{"formula": "Zr6NiTe2", "sg": "P-62m", "xc": "r2SCAN", "flat-surface absorptance averaged over the solar spectrum [%]": 44, "plasmonic quality factor −ε_1/ε_2 at 350 nm": 0.02, "reflectance R at λ = 350 nm [%]": 47, "visible light transmittance of a film 10 nm thick [%]": 23, "reflectance difference between polarizations at 350 nm [points]": 1, "middle principal plasma frequency normalised by the highest": 0.22}
{"formula": "H3InO4Sr", "sg": "P1", "xc": "PBEsol", "crystallographic density D_x [g/cm³]": 4.35}
{"formula": "Na3SbS3 (trisodium thioantimonite)", "sg": "P2_13", "xc": "HSE06", "calculated electronic band gap [eV]": 3.2}
{"formula": "PbPtRh3Sb3", "sg": "P3m1", "xc": "PBEsol", "heat of formation [eV/atom]": -0.4}
{"formula": "Cs2Hg3Se4", "sg": "C222", "xc": "r2SCAN+rVV10", "electron density-of-states effective mass [m0]": 0.17, "minimum directional electron effective mass [m0]": 0.14, "electron effective mass in the heaviest direction [m0]": 0.20, "splitting between the lowest and next conduction bands at the conduction band minimum [eV]": 1.14, "hole density-of-states effective mass [m0]": 0.80, "hole effective mass in the lightest direction [m0]": 0.22}
{"formula": "Nb2Zn", "sg": "I4/mmm", "case": "no spin", "xc": "r2SCAN", "atomic volume [A^3/atom]": 17}
{"formula": "AlB5P6O24", "sg": "P-4", "xc": "r2SCAN+rVV10", "total magnetic moment per atom [μB per atom]": 0.0}
{"formula": "HgNbO3", "sg": "C2/m", "xc": "r2SCAN+D4", "total magnetic moment per atom [μB per atom]": 0.0}
{"formula": "AlBCs2S4", "sg": "C2", "xc": "r2SCAN+rVV10", "wavenumber of the lowest optical phonon at the Γ point [1/cm]": 36, "max. Gamma-point phonon frequency (incl. LO/TO splitting) [1/cm]": 638}
{"formula": "NaAu", "sg": "Cmcm", "xc": "r2SCAN", "total magnetic moment per atom [μB per atom]": 0.0}
{"formula": "O7Sm3Ta", "sg": "Amm2", "xc": "PBEsol", "remark": "4f levels left out", "calculated electronic band gap [eV]": 3.6}
{"formula": "Ga2Rh3Y", "sg": "P6/mmm", "xc": "r2SCAN+rVV10", "spin polarization P of the electric current (P < 0 for minority spin) [%]": 0.0, "rms Fermi velocity [10⁵ m/s]": 5.78, "lowest plasma frequency ω_p along any direction [eV]": 2.81, "product of bulk resistivity and electron mean free path [10⁻¹⁶ Ω m²]": 13.0, "product of bulk resistivity and mean free path along the most favourable axis [10⁻¹⁶ Ω m²]": 6.3, "resistivity × electron MFP, worst axis [10⁻¹⁶ Ω m²]": 28.5}
{"formula": "Li5Sr", "sg": "P6/mmm", "xc": "PBEsol", "heat of formation [eV/atom]": 0.0}
{"formula": "Cs5Cu2P4Ta", "sg": "P-1", "case": "temperature: 300", "xc": "Boltzmann equation in PET-MAD, on a structure that the potential relaxed and DFT didn't", "fractional contribution of the wave-like channel to κ_ph at T = 300 K from the BTE using a machine-learning potential (MLP) [%]": 35, "four-phonon scattering fraction for heat-carrying phonons at 300 K (BTE, MLIP) [%]": 15, "thermal-conductivity-weighted median phonon mean free path at 300 K from the BTE with a machine-learning interatomic potential [nm]": 5.2}
{"formula": "BPS4 (boron thiophosphate)", "sg": "I222", "measured": "volume 22.15 Å³/atom (diffraction)", "xc": "r2SCAN+D4", "atomic volume [A^3/atom]": 22}
{"formula": "CInLu2", "sg": "P6_3/mmc", "xc": "PBEsol", "total magnetic moment per atom [μB per atom]": 0.0}